DFT results

Mg1 S2 Se2 Zn3 [P3m1, no. 156], (11-20) surface, 8.0 Å film / PBEsol+D3(BJ) (remark: doubtful: it includes the strain energy of another functional's geometry) / surface energy: 0.67 J/m2
BiPd [P63/mmc], (11-20) surface, 10.7 Å film / PET-MAD-S 1.6 (machine-learned potential) / surface energy: 0.79 J/m2
Cd3 S3 Se2 Zn2 [Cm, no. 8], antimony incorporated on the sulfur sublattice (next to 1 Cd and 3 Zn), 1 in 9 / GGA-PBE (remark: doubtful: it includes the strain energy of another functional's geometry) / substitution energy: 2.89 eV
ordered Sc0.5Ga0.5N [R-3m, no. 166], (10-10) surface, 5.4 Å film / LDA / electron affinity: 2.94 eV
wurtzite Si0.5Ge0.5, (10-10) surface, 16.9 Å film, hydrogen-capped / GGA-PBEsol / distance between the film's outermost nuclei other than H: 14.55 Å / shortest distance between two atoms other than H: 2.383 Å
Ge1 Ir1 Ni1 Si1 [Pmc21, no. 26], (010) surface, 11.8 Å film / GGA-PBEsol / surface energy: 2.74 J/m2
ordered Zr0.5Ti0.5Si2 [Pm, no. 6] / LDA / calculated band gap: 0.00 eV
CuPt-ordered Ga2AsSb [R3m], Si substituting for As, 1 in 7 / GGA-PBE / substitution energy: 0.96 eV
LiInW2O6 (lithium indium tungsten oxide) [Fm-3m, no. 225] / GGA-PBEsol (remark: doubtful: the cell and its end members may not have kept one structure) / energy of mixing from LiWO3 and InWO3 in the R-3c structure: 45.95 meV/atom
CdNiTiTe4 (cadmium nickel titanium telluride) [R3m, no. 160], two-dimensional structure, 1 layer / LDA / formation energy: -0.21 eV/atom
ordered Sn0.75Ge0.25O [I4mm, no. 107], two-dimensional structure, 1 layer / TPSS / electron effective mass: 0.44 m_e
MgGaN (magnesium gallium nitride) [P4/nmm, no. 129] / SevenNet-l3i5 (machine-learned potential) / lowest optical phonon at the zone centre (negative if imaginary): 77.67 cm⁻¹
NbWSe4 (niobium tungsten selenide) [P-6m2, no. 187], tantalum incorporated on the niobium sublattice, 1 in 4 / rVV10 / density of states within about 0.4 eV of the Fermi level: 0.392 states/eV per atom
Ge1 N2 O1 Si1 [P21, no. 4] / r²SCAN / formation energy: -1.24 eV/atom
Cl1 Ga1 Te1 [Pnnm, no. 58], neutral tellurium self-interstitial, 24-atom cell / HSE06@PBE / calculated widest gap near the Fermi level: 2.156 eV / calculated gap between filled and empty levels: 2.156 eV
HfZrO4 [P-4m2], neutral Hf vacancy, 24-atom cell, from the pure elements / LDA (remark: doubtful: it includes the strain energy of another functional's geometry) / formation energy: 17.69 eV
C [R-3, no. 148] / GGA-PBEsol / volume: 5.5 Å³/atom [measured: C (Fd-3m): volume = 5.67 Å³/atom (323 K, diffraction)]
As1 Ni1 Se1 [P213, no. 198], (001) surface, 11.8 Å film / r²SCAN / work function: 4.99 eV
cubic Laves phase LuAl2 [Fd-3m], neutral Lu vacancy, 24-atom cell, Al-rich / MACE-MPA-0 (machine-learned potential) / formation energy: 0.77 eV
ordered CdS0.25Te0.75 [Pmm2, no. 25] / Stillinger-Weber (force field) / shear modulus (Hill average): 22.86 GPa / Young's modulus (Hill average): 58.85 GPa / highest zone-centre vibration of the computed cell: 346.2 cm⁻¹ / Poisson's ratio (Hill average): 0.287 / longitudinal speed of sound in a polycrystal: 3.664 km/s / transverse speed of sound in a polycrystal: 2.002 km/s
CsRbSnI6 [F-43m], neutral Cs-on-Rb antisite, 36-atom cell, from the pure elements / GGA-PBEsol / formation energy: -0.29 eV
N2 Si1 Zn1 [R3m, no. 160], neutral oxygen in an interstitial position, 28-atom cell, from the pure elements / r²SCAN (remark: doubtful: it includes the strain energy of another functional's geometry) / formation energy: 0.22 eV
c-BAs, (110) surface, 20.4 Å film / r²SCAN / surface energy: 1.60 J/m2
Ge1 Mo1 Si1 [I4mm, no. 107], neutral germanium-on-molybdenum antisite defect, 27-atom cell / GGA-PBEsol / density of states within about 0.4 eV of the Fermi level: 0.274 states/eV per atom